- FLi2MnO2 (space group Cc, #9), +2% biaxial strain in the (001) plane: r²SCAN highest spin moment of any atom 3.350 μB
- BeCsF6Ni (space group Imma, #74): PBE+U highest spin moment of any atom 2.300 μB
- AlBCo3 (space group Pm-3m, #221): MS2 highest spin moment of any atom 0.997 μB
- Cu2FeSb2W (space group P4mm, #99): TPSS highest spin moment of any atom 1.876 μB
- As2BaFeHg (space group F222, #22): RPBE highest spin moment of any atom 3.074 μB
- BiVBr6, sheet: r²SCAN (remark: doubtful: the run may have ended in a false, metastable or unconverged electronic or spin state) highest spin moment of any atom 1.938 μB
- Ba2Sr2Ni3F14 (space group P-62m): PBE+U highest spin moment of any atom 1.840 μB
- CsCuO4V (space group P31c, #159): r²SCAN highest spin moment of any atom 0.630 μB
- barium manganese fluoride (space group Cmc21, #36), spins alternating (001) planes: LDA+U highest spin moment of any atom 4.533 μB; vs experiment: BaMnF4 (Cmc21): ordered moment 4.8 μB (for Mn, neutron diffraction)
- V2SSe3 (space group P3m1), on the lattice of Nb2SSe3: HSE06 highest spin moment of any atom 1.227 μB
- Ba3FeN3 (space group P63/m): HSE06 highest spin moment of any atom 1.940 μB
- A-gadolinium oxide, +2.4% uniaxial strain along [0001]: PBE highest spin moment of any atom 6.773 μB, ΔE vs. the undeformed cell 2.692 meV per atom, tension-positive uniaxial stress 2.733 GPa
- LaLiO4V (space group P4/nmm, #129): PBE+U highest spin moment of any atom 0.990 μB
- As2Co2O7Rb2 (space group Imm2, #44): PBE+U highest spin moment of any atom 2.940 μB
- Cr2Mg2O9Zr2 (space group P-3c1, #165): r²SCAN highest spin moment of any atom 2.860 μB
- Mn2SeTe (space group P-4m2), on the lattice of Zn2SeTe: HSE03 highest spin moment of any atom 4.502 μB
- Ag2F7FeNi (space group Imma, #74): r²SCAN highest spin moment of any atom 4.260 μB
- LiTiV2O6 (space group Cm), -2.4% biaxial strain in the (100) plane: PBEsol highest spin moment of any atom 1.376 μB, ΔE vs. the undeformed cell 2.784 meV per atom, avg. in-plane stress (+ = tension) -2.780 GPa
- IrMn (space group P4/mmm, #123), +1.5% uniaxial strain along [110]: PBE (remark: doubtful) highest spin moment of any atom 1.206 μB
- BaO6ScV2 (space group P-1, #2): PBE+U highest spin moment of any atom 1.850 μB
- LiCrPBr (space group P3m1), +3% biaxial strain in the (0001) plane: HSE06 highest spin moment of any atom 3.310 μB
- CoF6FeNa2 (space group C2/m, #12): r²SCAN highest spin moment of any atom 3.511 μB
- BaNiO3Sr (space group Imm2, #44), at 3 GPa: PBE highest spin moment of any atom 0.081 μB
- Mn2O6Rb3V (space group P-1, #2): PBE+U highest spin moment of any atom 3.830 μB
- F4FeSr (space group Cmc21, #36): PBE+U highest spin moment of any atom 3.770 μB
- Sc2VIr5C2 (space group P4/mbm): PBE highest spin moment of any atom 0.000 μB
- Br4CoCr3S4, 2D form, +1.2% uniaxial strain along a shortest lattice vector: HSE06 highest spin moment of any atom 3.009 μB
- cubic perovskite KNiF3 (space group Pm-3m), +1.2% uniaxial strain along [110]: PBE highest spin moment of any atom 1.541 μB, ΔE vs. the undeformed cell 0.446 meV per atom, tension-positive uniaxial stress 1.028 GPa; vs experiment: unstrained KNiF3 (cubic, Pm-3m): ordered moment 2.2 μB (for Ni, 4.2 K)
- BiTe3V, 2D form, on the lattice of BiSbTe3: PBE highest spin moment of any atom 2.136 μB
- chromium nitride (space group I4/mmm, #139), +2% uniaxial strain along [001]: LDA highest spin moment of any atom 1.742 μB; vs experiment: unstrained CrN (NaCl type): ordered moment 2.4 μB (for Cr, low temperature, neutron diffraction)
- Ag3Au2Eu (space group Cmmm, #65): PBEsol highest spin moment of any atom 6.585 μB
- Ca3Ge8Mn17Sc2 (space group Amm2, #38): PBE highest spin moment of any atom 2.570 μB